Task: estimate the HSE06 result for palmierite-type Ba3Nb2O8 (external pressure of 4.5 GPa).
Answer: lattice constant a 5.929 Å, lattice constant c 21.11 Å, density 5.628 g/cm³, mean distance to the nearest neighbour 2.005 Å, shortest distance from Nb to its first shell of neighbours 1.821 Å and longest distance from Nb to its first shell of neighbours 1.832 Å
Measurements on Ba3Nb2O8 (R-3m) at ambient pressure find a = 6.048, c = 21.289 Å (diffraction).

Q: What does PBEsol give for MnRu5 in Amm2, orthorhombic (cell parameters taken from MnFe5)?
A: The mean distance to the nearest neighbour is 2.376 Å and the mean distance from the Ru site to its 12 nearest neighbours is 2.414 Å.

Q: What does TASK give for CsHfBr3 in P63/mmc (on the lattice of CsHfI3)?
A: The calculated band gap is 0.00 eV.

Q: What does SevenNet-0 (machine-learned potential) give for Mg3Lu4Al in P4/mmm, tetragonal (cell parameters taken from Mg3Sc4Al)?
A: The shear modulus (Hill average) is 21.16 GPa, the Young's modulus (Hill average) is 58.04 GPa, the elastic constant C11 is 89.87 GPa, the elastic constant C12 is 65.89 GPa, the elastic constant C13 is 68.08 GPa and the elastic constant C33 is 92.73 GPa.